DFT-r2SCAN run on CdAg₂SnTe₄ [I4̄2m] (remark: without LO-TO splitting) finished: top zone-centre optical mode = 182 cm^-1
rVV10 run on HfTeSe [C2/m], +0.75% (100) biaxial strain (remark: without LO-TO splitting) finished: top zone-centre optical mode = 190 cm^-1
PBEsol+D4 run on Cs2NaInCl6 [Fm-3m], on the lattice of Cs2AgInCl6 (remark: without LO-TO splitting) finished: top zone-centre optical mode = 302 cm^-1 [experiment: unstrained Cs2NaInCl6 (Fm-3m): highest zone-centre phonon 294.6 cm⁻¹ (single crystal, Raman spectroscopy)]
PET-MAD-S 1.6 (machine-learned potential) run on Ti₃MoWAl [I4/mmm] (remark: without LO-TO splitting) finished: top zone-centre optical mode = 329 cm^-1
DFT-PBEsol run on KAgH₂F₄ [I422] (remark: without LO-TO splitting) finished: top zone-centre optical mode = 1507 cm^-1
DFT-PBEsol run on tellurium(IV) oxide [Fdd2], +1% (001) biaxial strain (remark: without LO-TO splitting) finished: top zone-centre optical mode = 704 cm^-1 [experiment: unstrained TeO2 (P43212): highest zone-centre phonon 786 cm⁻¹ (single crystal, 85 K, Raman scattering)]
DFT-r2SCAN run on Hg₃Pb₂Se₅ [R3m] (remark: without LO-TO splitting) finished: top zone-centre optical mode = 172 cm^-1
DFT-r2SCAN run on PtCu₂Al₄ [Cmmm] (remark: without LO-TO splitting) finished: top zone-centre optical mode = 379 cm^-1
PET-OMAD-S+D3(BJ) (machine-learned potential) run on In5P4Sb [Cm] (remark: without LO-TO splitting) finished: top zone-centre optical mode = 339 cm^-1
DFT-PBEsol run on BaScF₅ [P4/mmm] (remark: without LO-TO splitting) finished: top zone-centre optical mode = 468 cm^-1
SevenNet-l3i5 (machine-learned potential) run on FeNi₂ZnN [P4/mmm] (remark: without LO-TO splitting) finished: top zone-centre optical mode = 497 cm^-1
DFT-PBEsol run on NaBrF₂ [P6₃/mmc] (remark: without LO-TO splitting) finished: top zone-centre optical mode = 520 cm^-1
r²SCAN+D3(BJ) run on Li₂RhO₂F [P3̄m1] (remark: without LO-TO splitting) finished: top zone-centre optical mode = 604 cm^-1
DFT-PBEsol run on InAl₂As₃ [I4̄m2], using the InAl₂P₃ cell parameters (remark: without LO-TO splitting) finished: top zone-centre optical mode = 409 cm^-1
DFT-r2SCAN run on ordered Mg₀.₄Zn₀.₆S₀.₂Te₀.₈ [R3m], +1% (112̄0) biaxial strain (remark: without LO-TO splitting) finished: top zone-centre optical mode = 353 cm^-1
DFT-r2SCAN run on lead diselenide [I4/mcm] (remark: without LO-TO splitting) finished: top zone-centre optical mode = 270 cm^-1